Simulation summary

Q: What does GW (G₀W₀@r2SCAN) give for a neutral Mo-on-V antisite in VMoF6 (R-3) (32-atom cell)?
A: The calculated largest gap near EF is 2.103 eV and the calculated electronic gap between occupied and empty levels is 2.103 eV.

Task: estimate the r2SCAN-L result for Ca substituting for Sc in Ba2ScAgO4 (P4/mmm) (1 in 4).
Answer: calculated largest gap near EF 2.111 eV and calculated electronic gap between occupied and empty levels 0.000 eV

Q: What does DFT (r2SCAN) give for CsRbAg2ZrTe4 (P2)?
A: The calculated largest gap near EF is 1.693 eV and the calculated electronic gap between occupied and empty levels is 1.693 eV.

Q: What does HSEsol give for half-Heusler AlLiSi?
A: The calculated largest gap near EF is 0.428 eV and the calculated electronic gap between occupied and empty levels is 0.428 eV.

Task: estimate the DFT (r2SCAN) result for CdS (R3m).
Answer: calculated largest gap near EF 1.600 eV and calculated electronic gap between occupied and empty levels 1.600 eV
As measured, CdS (P63mc) has a band gap of 2.42 eV.

Q: What does hybrid DFT (HSE06) give for a neutral Sr monovacancy (site 1 of 2) in BiSrO3 (R3) (30-atom cell) (remark: doubtful: the moment doesn't fit the electron count, so bands are partly filled on this k-mesh)?
A: The calculated largest gap near EF is 0.795 eV, the calculated electronic gap between occupied and empty levels is 0.000 eV, the net μ_spin per cell is 1 Bohr magnetons and the maximum site-projected spin moment is 0.128 Bohr magnetons.

Q: What does hybrid DFT (HSE06) give for ordered Ga0.5Al0.5P0.5Sb0.5 (P-4m2)?
A: The calculated largest gap near EF is 1.052 eV and the calculated electronic gap between occupied and empty levels is 1.052 eV.

Task: estimate the r2SCAN+rVV10 result for ScCuSe2 (P3m1).
Answer: calculated largest gap near EF 0.833 eV and calculated electronic gap between occupied and empty levels 0.833 eV

Task: estimate the r2SCAN+rVV10 result for a neutral Zn monovacancy in ZnNiLa2O6 (C2/m) (40-atom cell).
Answer: calculated largest gap near EF 1.110 eV and calculated electronic gap between occupied and empty levels 0.000 eV

Q: What does WC give for a Zn-on-Cd substitution (site 1 of 3) in ordered Mg0.25Cd0.75S (P3m1) (1 in 12)?
A: The calculated largest gap near EF is 1.541 eV and the calculated electronic gap between occupied and empty levels is 1.541 eV.

Q: What does hybrid DFT (HSE06) give for Ge substituting for O (2-fold site) in ZnMoO4 (P2/c) (6.25% Ge)?
A: The calculated largest gap near EF is 1.684 eV, the calculated electronic gap between occupied and empty levels is 1.684 eV and the net μ_spin per cell is 2 Bohr magnetons.
Experimentally, ZnMoO4 (P2/c) has an optical gap of 3.17 eV (at an unstated temperature, by optical absorption, on a powder of microcrystals).

Q: What does HSEsol give for a Na-on-Li substitution in VNbLi2Se4 (P-6m2) (1 in 8)?
A: The calculated largest gap near EF is 0.542 eV and the calculated electronic gap between occupied and empty levels is 0.542 eV.

Q: What does DFT (PBEsol) give for AlFe4VSi2 (R-3m)?
A: The calculated largest gap near EF is 0.280 eV and the calculated electronic gap between occupied and empty levels is 0.280 eV.

Q: What does hybrid DFT (HSE06) give for InCs2Cl5 (I4mm)?
A: The calculated largest gap near EF is 4.965 eV and the calculated electronic gap between occupied and empty levels is 4.965 eV.

Q: What does RS-DDH give for a Br-on-I substitution (3-fold site) in In2SrI4 (C2/m) (1 in 20)?
A: The calculated largest gap near EF is 3.259 eV and the calculated electronic gap between occupied and empty levels is 3.259 eV.

Task: estimate the hybrid DFT (HSE06) result for Li3PS4 (Pmn21).
Answer: calculated largest gap near EF 3.946 eV and calculated electronic gap between occupied and empty levels 3.946 eV

Q: What does DFT (r2SCAN) give for an In-on-Cd substitution in CdFr2Te2 (Ibam) (1 in 6)?
A: The calculated largest gap near EF is 1.379 eV and the calculated electronic gap between occupied and empty levels is 0.288 eV.

Task: estimate the DD-r2SCANH result for InAl3N4 (Amm2).
Answer: calculated largest gap near EF 3.862 eV and calculated electronic gap between occupied and empty levels 3.862 eV

Task: estimate the hybrid DFT (HSE06) result for a neutral Se monovacancy in Lu2O2Se (P63/mmc) (30-atom cell).
Answer: calculated largest gap near EF 1.087 eV and calculated electronic gap between occupied and empty levels 0.967 eV

Q: What does DD-RSH-CAM give for Hf substituting for Sc in Sc2CrSbO8 (Cmmm) (1 in 8) (remark: doubtful)?
A: The calculated largest gap near EF is 0.983 eV.

Task: estimate the revPBE0 result for a Ge-on-Sn substitution in SnMnAg2S4 (I-4) (1 in 4).
Answer: calculated largest gap near EF 2.749 eV, calculated electronic gap between occupied and empty levels 2.749 eV, net μ_spin per cell 0.000 Bohr magnetons and maximum site-projected spin moment 4.496 Bohr magnetons
Experiment gives undoped SnMnAg2S4 (monoclinic) a band gap of 2.0 eV.

Q: What does r2SCAN+rVV10 give for a neutral Pb monovacancy (next to 3 S) in ZnPb5S5Te (P1) (24-atom cell)?
A: The calculated largest gap near EF is 1.231 eV and the calculated electronic gap between occupied and empty levels is 0.229 eV.

Q: What does hybrid DFT (HSE06) give for a P-on-N substitution in La3NTe3 (C2/m) (1 in 4)?
A: The calculated largest gap near EF is 1.622 eV and the calculated electronic gap between occupied and empty levels is 1.622 eV.

Task: estimate the DFT (r2SCAN) result for NbTaO5 (Cc).
Answer: calculated largest gap near EF 3.315 eV and calculated electronic gap between occupied and empty levels 3.315 eV